We ran rSCAN on trigonal In3Al3N4Sb2 (P3m1, No. 156) and found that its DOS within ~0.4 eV of E_F is 0.193 states/eV per atom.

When trigonal WCrN2 (P-3m1, No. 164) is calculated with PBE, the computed bandgap is 0.00 eV.

We ran PET-OMat-S (machine-learned potential) on SnHgS2 (P-4m2) and found that its atomic volume is 30.7 Å3/atom.

When tetragonal BaFe2PbO6 (P4/mmm, No. 123) (using the SrFe2PbO6 cell parameters) is calculated with PBEsol, the DOS within ~0.2 eV of E_F is 0.241 states/eV per atom, the near-E_F spin polarization is -12.01 % and the largest single-site spin moment (m_max) is 2.886 μB.

We ran PBE+D3(BJ) on 1T-PtSe2 (+1% biaxial strain parallel to (0001)) and found that its atomic volume is 19.9 Å3/atom. Experimentally, unstrained PtSe2 (P-3m1) has a volume of 20.18 Å³/atom (diffraction).

When monoclinic PtNi3SiGe3 (Pm, No. 6) (-2.4% biaxial strain parallel to (001)) is calculated with PBEsol, the a is 5.243 Å, the cell parameter along the b axis is 3.396 Å, the c is 5.991 Å, the density is 9.608 g/cm3, the mean NN distance is 2.332 Å and the shortest bond length from Ge to its first coordination sphere is 2.285 Å.

When Li2Cr3TeO8 (P63mc) is calculated with PBE+U, the net magnetization is 0.58 μ_B/atom.

When tetragonal LuBiAl2O6 (P4/mmm, No. 123) (at 7.5 GPa) is calculated with HSE06@PBE, the computed direct band gap is 4.727 eV.

We ran WC on monoclinic MnVO4 (P21/c, No. 14) (+0.8% biaxial strain parallel to (010)) and found that its DOS within ~0.4 eV of E_F is 0.337 states/eV per atom, its near-E_F spin polarization is 60.53 % and its largest single-site spin moment (m_max) is 3.023 μB.

When Ga2Se2Te (R3m) is calculated with rev-vdW-DF2, the DOS within ~0.2 eV of E_F is 0.314 states/eV per atom.

We ran PBE on tetragonal SrCaSn2O6 (I-42m, No. 121) and found that its atomic volume is 13.3 Å3/atom.

We ran TASK on rhombohedral MgCdS2 (R-3m, No. 166) (+0.75% biaxial strain parallel to (0001)) and found that its computed direct band gap is 3.010 eV.

We ran MACE-MPA-0 (machine-learned potential) on BaAu4Sb2 (R-3m) (remark: without LO-TO splitting) and found that its maximum zone-center phonon frequency (no LO-TO splitting) is 121 cm⁻¹.

When rhombohedral NaLiTaNbO6 (R3, No. 146) (biaxially strained by -2.4% in the (0001) plane, cell otherwise fixed) is calculated with HSE06@PBE, the computed direct band gap is 5.280 eV.

We ran rev-vdW-DF2 on FeNbTe4 (P2/m) and found that its heat of formation is -0.19 eV atom⁻¹.

We ran r²SCAN on AlTaO4 (Pbcn) (+1.6% biaxial strain in the (010) plane) and found that its computed direct band gap is 3.992 eV.